Simulation summary

crystal  symmetry  system  functional  remark  result  measured
WSSe  -  neutral vacant selenium site (site 3 of 3) in a sheet, 27-atom cell, from the pure elements  PW91  doubtful: it includes the strain energy of another functional's geometry  defect formation energy 2.44 eV  -
cubic TaTi3  Fm-3m, no. 225  -  DFT (PBE)  -  density of states within about 0.4 eV of the Fermi level 1.912 states/eV per atom; spin polarisation near the Fermi level 4.63 %; largest spin moment on one atom 0.456 μB  -
monoclinic HfTi2  C2/m, no. 12  (1 1 0) slab, 8.6 Å film  DFT-LDA  -  density of states within about 0.2 eV of the Fermi level 1.403 states/eV per atom  -
cubic BaSrHfTaO6  F-43m, no. 216  -  DFT (PBE)  -  lattice constant a 8.258 Å  -
orthorhombic Na6Cl5I  Cmmm, no. 65  neutral lithium interstitial, 24-atom cell  PBE+D4  -  computed widest gap near the Fermi level 4.408 eV; computed gap between filled and empty levels 0.000 eV  -
orthorhombic VSi  Amm2, no. 38  (0 1 0) slab, 9.0 Å film  DFT (PBE)  -  density of states within about 0.2 eV of the Fermi level 0.642 states/eV per atom  -
tetragonal tungsten disilicide  I4/mmm, no. 139  (0 0 1) slab, 3.9 Å film  DFT (PBEsol)  -  work function 4.52 eV  WSi2 (I4/mmm): work function = 4.62 eV
trigonal ordered GaP0.5As0.5  P3m1, no. 156  (11-20) slab, 7.8 Å film  DFT (PBEsol)  -  ionization potential 5.36 eV  -
4H-SiC  P63mc  -  r2SCAN meta-GGA  -  volume 10.3 Å³ per atom  SiC (R3m): volume = 10.33 Å³/atom (diffraction)
orthorhombic ordered Ta0.5Nb0.5As0.5P0.5  Imm2, no. 44  (0 1 0) slab, 6.8 Å film  DFT (PBEsol)  -  density of states within about 0.2 eV of the Fermi level 0.528 states/eV per atom  -
GdY5  Amm2  Sc substituting for Gd, 25% Sc  DFT (PBEsol)  -  lattice constant a 5.581 Å; lattice constant b 3.579 Å; lattice constant c 18.58 Å; mean distance from the doped site to its 12 nearest neighbours 3.494 Å; change in volume per atom -0.995 %  -
marcasite-type RuSb2  Pnnm  (100) surface, 15.0 Å film  LAK  doubtful: it includes the strain energy of another functional's geometry  surface energy 1.51 J/m²  -
Zn3SeTe2  I-4m2  neutral Te-on-Se antisite, 30-atom cell, from the pure elements  PBEsol+D3(BJ)  doubtful: it includes the strain energy of another functional's geometry  defect formation energy 0.59 eV  -
monoclinic Sc2AlN3  C2/m, no. 12  neutral aluminum-on-scandium antisite defect (site 1 of 2), 36-atom cell, from the pure elements  DFT-LDA  doubtful  defect formation energy 1.66 eV  -
monoclinic ordered Si0.5Ge0.3Sn0.2  Cm, no. 8  substitutional phosphorus on the silicon site (site 4 of 5), 1 in 15  DFT-LDA  doubtful  net spin moment of the cell 0.122 μB; largest spin moment on one atom 0.008 μB  -
double perovskite Sr2CoReO6  -  -  DFT (PBE)  not the ground state  net moment 0.20 μB per atom  -
rhombohedral In2ScAlO6  R3, no. 146  -  DFT (PBEsol)  -  volume 11.2 Å³ per atom  -
BN  F-43m  (110) surface, 16.7 Å film  HSE06@PBE  -  computed band gap 4.01 eV  bulk BN (cubic, F-43m): band gap = 6.17 eV (single crystal, indirect, estimated from luminescence, cathodoluminescence)
Al3InP4  P-43m  -  WC  -  volume 21.9 Å³ per atom  -
monoclinic ordered BiSbTe0.25Se2.75  Pm, no. 6  -  MACE-MPA-0 (machine-learned potential)  doubtful: it includes the strain energy of another functional's geometry  energy of formation -0.31 eV per atom  -
tetragonal Y2Sc3N5  I4/mmm, no. 139  (1 1 0) slab, 4.7 Å film  MACE-MPA-0 (machine-learned potential)  -  surface energy 0.92 J/m²  -
orthorhombic ordered AlP0.5Sb0.5  Pmm2, no. 25  -  DFT (PBEsol)  -  bulk modulus 66 GPa  -
orthorhombic Mg2ZnO3  Immm, no. 71  (0 0 1) slab, 9.1 Å film  HSE06 hybrid DFT  -  computed band gap 2.76 eV  -
rutile tin dioxide  -  neutral vacant tin site, 24-atom cell  SCAN  -  net spin moment of the cell 4 μB; largest spin moment on one atom 0.536 μB  -
cubic ordered Si0.25Ge0.75C  Pm-3m, no. 221  -  DFT (PBE)  doubtful: the cell and its end members may not have kept one structure  energy of mixing from GeC and SiC in the Fm-3m structure 52.94 meV/atom  -
WMo3S4Se4  P3m1  neutral Mo vacancy (next to 6 Se), 36-atom cell  DFT (PBEsol)  -  net spin moment of the cell 0.091 μB; largest spin moment on one atom 0.015 μB  -
BaCu2Ga  R-3m  -  DFT (PBEsol)  -  density of states within about 0.2 eV of the Fermi level 0.515 states/eV per atom; mean Fermi velocity 5.745 10⁵ m/s  -
Zn2SSe  R3m  (11-20) surface, 5.8 Å film  HSE06@PBE  -  ionization potential 6.55 eV  -
orthorhombic ordered Hf0.5Ti0.5O2  Pmn21, no. 31  substitutional antimony on the titanium site, 1 in 4  PBE0  -  computed widest gap near the Fermi level 2.401 eV; computed gap between filled and empty levels 2.371 eV; net spin moment of the cell 1 μB; largest spin moment on one atom 0.259 μB  Hf0.5Ti0.5O2 (orthorhombic, Pbcn): optical gap = 3.42 eV (film, annealed, indirect allowed transition, XPS Hf:Ti 0.38:0.62, optical absorption)
matlockite-type BaFI  P4/nmm  -  DFT (PBE)  -  volume 30.4 Å³ per atom  volume = 28.74 Å³/atom (diffraction)
rock-salt TlBr  Fm-3m  neutral H interstitial, 32-atom cell  DFT (PBE)  doubtful  largest spin moment on one atom 0.711 μB  -
orthorhombic HfPtSi2  Pmn21, no. 31  -  DFT-LDA  doubtful: it includes the strain energy of another functional's geometry  energy of formation -0.66 eV per atom  -